Simulation summary

formula; space group; theory; bulk elastic modulus [GPa]; measured
BaAu5; P6/mmm; PBEsol; 106; -
CuAu₃Ga₃AlTe₈; P4̄; r²SCAN; 54; -
Sr₂PbZr₃O₉; Pnma; r²SCAN; 142; -
Cs₂Cd₂Te₃; I4/m; r²SCAN+rVV10; 15; -
MnFe₂CoAl₄; P4/mmm; r²SCAN; 128; -
IrPtP3S; P21; r²SCAN; 196; -
HfSnO₄; Cmmm; PBEsol; 205; -
orthorhombic perovskite thallium calcium chloride; -; r²SCAN+rVV10; 26; -
Co₂AlGe; Fm3̄m; r²SCAN; 197; -
Ga2S3; Imm2; r²SCAN+rVV10; 41; Ga2S3 (Cc): bulk modulus 49 GPa (powder, high-pressure X-ray diffraction data of Lai et al.)
Mg₂AlTi₉N₁₂; R3m; r²SCAN; 255; -
InGaSe₂; P6̄m2; r²SCAN+rVV10; 29; -